Calculated properties

| compound | space group | system | theory | remark | result | measured |
|---|---|---|---|---|---|---|
| Al2GaP3 | Cm | - | GFN1-xTB (tight binding) | - | energy difference ΔE with respect to the Imm2 ordered configuration 1.885 meV atom⁻¹ | - |
| Fe3CoPdAu | Amm2 | on the lattice of Fe3CoPdNi | r2SCAN | - | near-Fermi-level density of states (DOS, window half-width ≈ 0.2 eV) 0.516 states/eV per atom; electron spin polarization in an energy window around EF -49.09 %; maximum local spin moment 2.957 Bohr magnetons | - |
| In2Ga2Se3Te | Cm | +2% biaxial strain parallel to (100) | PBE | - | theoretical VBM–CBM gap 0.15 eV | - |
| CsCl-type MgAg | - | - | PBE | - | atomic volume 18.5 Å^3/atom | volume = 16.85 Å³/atom (diffraction) |
| W2Mo2Se7Te | P3m1 | - | PBE+D3(BJ) | - | conduction-band effective mass 0.68 m_0 | - |
| PtPdSe3S | P21 | uniaxial strain ∥ [010]: +1.5% | rev-vdW-DF2 | - | atomic volume 21.8 Å^3/atom | - |
| SrPd2As2 | P4/nmm | - | PBEsol | doubtful: it includes the strain energy of another functional's geometry | E_form -0.81 eV/atom | - |
| Ru3Al2 | P-6m2 | - | r2SCAN | - | atomic volume 15.4 Å^3/atom | - |
| CsCl-type caesium iodide | Pm-3m | -2.4% biaxial strain parallel to (110) | PBE | - | strain energy Es 3.863 meV atom⁻¹; average in-plane stress (σxx + σyy)/2 (tensile > 0) -0.531 GPa | - |
| CoAl2 | P-3m1 | - | MACE-MPA-0 (machine-learned potential) | - | atomic volume 13.5 Å^3/atom | - |
| Ag2AlBZrO6 | R3m | - | PBEsol | - | theoretical direct gap Eg,dir 1.034 eV | - |
| α-trisilicon tetranitride | - | shear strain of +4.5% between the [1-100] and [0001] directions | BLYP | - | conduction-band effective mass 0.70 m_0 | Si3N4 (amorphous): electron mass = 0.5 m_e (film, approximate value) |
| CdSnSiGeO7 | P1 | - | r2SCAN | - | theoretical VBM–CBM gap 3.04 eV | - |
| ZrScPb2 | Pmma | lattice fixed to that of ZrTiPb2 | PBE | - | near-Fermi-level density of states (DOS, window half-width ≈ 0.4 eV) 0.705 states/eV per atom | - |
| CoNiO4 | - | atomically thin sheet, εxx = +2%, other strain components zero, x ∥ shortest lattice vector | PBEsol | - | avg. NN distance rNN 1.857 angstrom; out-of-plane distance between the outermost atoms 1.830 angstrom; smallest first-neighbour distance of nickel 1.861 angstrom; largest Ni–ligand distance in the first coordination shell 1.872 angstrom | - |
| ScAl3O6 | Pm | - | GW (G₀W₀@PBE) | - | theoretical direct gap Eg,dir 5.726 eV | - |
| pyrite-type magnesium ditelluride | - | +3% biaxial strain parallel to (111) | PBEsol | without LO-TO splitting | highest-frequency Γ mode without LO–TO splitting 216 cm⁻¹ | - |
| Al3B5N8 | Pmm2 | at a pressure of 3 GPa | rev-vdW-DF2 | doubtful | mh* (harmonic average over directions) 1.229 m_0 | - |
| dithallium oxide | - | atomically thin sheet, biaxial strain ε∥ = +3% | PBE+SOC | - | CBM depth below vacuum 3.42 eV | - |
| Si2CGe | P-4m2 | -1% biaxial strain in the (001) plane | LDA (VWN) | - | near-Fermi-level density of states (DOS, window half-width ≈ 0.2 eV) 0.228 states/eV per atom | - |
| LaYAl2O6 | P4/mmm | uniaxial strain ∥ [001]: -0.8% | PBEsol | - | mean strain normal to the load axis 0.203 % | - |
| BaSrZr2O6 | P4/mmm | - | PET-OMat-S (machine-learned potential) | - | atomic volume 14.9 Å^3/atom | - |
| GaAlO3 | Cm | +1.5% biaxial strain parallel to (001) | MACE-MPA-0 (machine-learned potential) | - | strain energy Es 5.073 meV atom⁻¹; average in-plane stress (σxx + σyy)/2 (tensile > 0) 5.202 GPa | - |
| ScGaAl2N4 | P-42m | at a pressure of 10 GPa | GW (G₀W₀@PBE) | - | theoretical direct gap Eg,dir 4.801 eV | - |